compound, space group, case, method, remark, result, experiment
Ge2SSe, -, "2D slab, -1% in-plane biaxial strain", HSE06@PBE, "doubtful: the step to a band edge, which was taken from another method's bands, may not hold here", ionization energy 4.26 eV, -
TaWS2Se2, P3m1, "(0001) plane strained biaxially by -2.4%, remaining dimensions unchanged", PBE+D3(BJ), -, "density of states within about 0.2 eV of the Fermi level 0.441 states/eV per atom; energy relative to the unstrained cell 18.82 meV/atom; mean in-plane stress, positive in tension -6.638 GPa", -
TiSiO4, P63mc, +1% biaxial strain in the (0001) plane, GGA-PBEsol, -, volume 20.9 Å³/atom, -
ScCo3P2, P6/mmm, -, r²SCAN, -, net magnetic moment 0.04 μB/atom, -
PbSnO3, Amm2, "-3% uniaxial strain along [001], other dimensions held", rVV10, -, computed smallest direct gap 2.259 eV, "unstrained PbSnO3 (Fd-3m): band gap = 2.8 eV (powder, UV-vis diffuse reflectance)"
AgAuS, Fddd, -2.4% isotropic strain within the (001) plane, GGA-PBEsol, -, longest distance from S to its first shell of neighbours 2.313 Å; strain normal to the (001) plane 4.590 %, -
Ti2SiN, R-3m, +0.75% isotropic strain within the (11-20) plane, GGA-PBE, -, computed band gap 0.00 eV, -
W3MoS8, Imm2, uniaxial strain ∥ [100]: -3%, PBE+D3(BJ), doubtful, mean electron effective mass 0.50 m_e, -